First-principles data

* NaMnCl3 (space group R-3), +3% biaxial strain in the (11-20) plane: HSE lattice constant c 19.31 Å, density 2.489 g/cm³, mean distance to the nearest neighbour 2.584 Å, shortest distance from Cl to its first shell of neighbours 2.515 Å, longest distance from Cl to its first shell of neighbours 3.029 Å, strain normal to the (11-20) plane -2.498 %; vs measured: unstrained NaMnCl3 (R-3): a = 6.591, c = 18.627 Å (diffraction); unstrained NaMnCl3 (ilmenite type, R-3): density 2.62 g/cm³ (293 K, immersion in toluene)
* ZrPtGeSi (space group Pmn2₁): PET-OMat-S (machine-learned potential) (remark: without LO-TO splitting) highest zone-center phonon frequency 340 cm-1